First-principles data

At the PBE+U level, GdNb2Pd8Cu [I4/mmm] shows a magnetic moment of 0.00 μB per atom.

At the PET-OMat-S (machine-learned potential) level, PdNi3GeSi3 [Pm] ((100) in-plane biaxial strain of -2.25%) shows an energy relative to the unstrained cell of 7.287 meV/atom and a mean in-plane stress, positive in tension of -4.081 GPa.

At the PBE level, HfZr3O8 [P-4m2] (+3.6% uniaxial strain along [001]) shows a hole mass (harmonic mean over directions) of 1.353 m_e, an energy relative to the unstrained cell of 9.840 meV/atom and a uniaxial stress, positive in tension of 7.224 GPa.

At the MEAM (force field) level, CoPd [Pmmn] ((010) in-plane biaxial strain of -0.75%) (remark: doubtful: it relaxed to a cell whose proportions differ from the given one's by over 8%) shows a volume of 12.9 Å³ per atom.

According to PET-OMat-S+D3(BJ) (machine-learned potential), γ-Si3N4 [Fd-3m] has an energy relative to the P31c structure of 86.25 meV/atom.

At the SevenNet-0 (machine-learned potential) level, TiBiAl2O6 [R3] shows a shear modulus (Hill average) of 67.76 GPa, a Young's modulus (Hill average) of 177.0 GPa, an elastic constant C11 of 279.3 GPa, an elastic constant C12 of 135.8 GPa, an elastic constant C13 of 87.58 GPa and an elastic constant C33 of 214.8 GPa.

At the SCAN level, TaNbCo4 [F-43m] (ISPIN = 1) (remark: doubtful: it includes the strain energy of another functional's geometry) shows an energy relative to the ferromagnetic start of 55.79 meV per Co atom.

At the PBE level, Au7Ag3Sn2Bi3 [P3m1] (at a pressure of 4.5 GPa) shows a volume of 22.5 Å³ per atom.

According to optB88-vdW, BaPbV2O6 [P-6m2] (lattice parameters set to BaCaV2O6 values) (remark: doubtful: the gap is so narrow that the bands may be crossed or inverted) has a computed band gap of 0.09 eV.

At the MACE-MPA-0+D3(BJ) (machine-learned potential) level, GeSiO4 [P21] shows a volume of 14.5 Å³ per atom.

At the PBE level, In2GaAlO6 [Cm] (uniaxial strain ∥ [010]: -0.8%) shows an energy relative to the unstrained cell of 0.498 meV/atom and a uniaxial stress, positive in tension of -1.486 GPa.

At the LDA level, AlSb [F-43m] (remark: without LO-TO splitting) shows a highest zone-center phonon of 322 cm⁻¹. As measured, it has a highest zone-centre phonon of 319 cm⁻¹ (infrared reststrahlen reflectivity).

According to HSE03, Ge2BiSb3Te8 [Pm] ([100], [010] shear strain component = +4.5%) has a computed band gap of 0.00 eV.

According to PBE+D3(BJ)+SOC, a sheet of InTe (remark: without LO-TO splitting) has a highest zone-center phonon of 202 cm⁻¹.

According to PBEsol, monoclinic InGaO3 [C2/m] has a lattice constant a of 13.00 Å, a lattice constant b of 3.233 Å, a lattice constant c of 6.020 Å, a density of 6.237 g/cm³, a mean distance to the nearest neighbour of 1.903 Å and a β of the conventional cell of 101.8 °.

At the PET-OMAD-S (machine-learned potential) level, LiPtGa2 [Fm-3m] shows a shear modulus (Hill average) of 21.73 GPa, a Young's modulus (Hill average) of 61.20 GPa, an elastic constant C11 of 113.0 GPa, an elastic constant C12 of 110.2 GPa, an elastic constant C44 of 65.65 GPa and a Poisson's ratio (Hill average) of 0.408.